monoclinic FeBrCl2 [C2/c] by r2SCAN+U+rVV10 → E_f -0.9 eV/atom
CuAu-ordered GaAlN2, temperature: 300, carriers: electrons, doping: 19 by AMSET in r2SCAN with spin-orbit coupling → AMSET-calculated electron mobility μ_e at room temperature 1084 cm2/V·s, AMSET thermopower at n = 10¹⁹ cm⁻³ and T = 300 K -135 μV K⁻¹, maximum n-type power factor at room temperature (AMSET) 6.9 μW/(cm K²) [experiment: Al0.5Ga0.5N (alloy, P63mc): electron mobility 33.6 cm²/(V s) (film, doped, 1.4e+18 carriers per cm³, 295 K, Hall mobility, van der Pauw Hall effect)]
monoclinic CuGaTeS [Cc] by hybrid DFT (HSE06) → calculated E_g (direct) 1.63 eV
CaZr(AsO4)2 [I-4m2] by hybrid DFT (HSE06) → largest eigenvalue of the HSE06 κ_l tensor at room temperature 10.79 W/(m·K)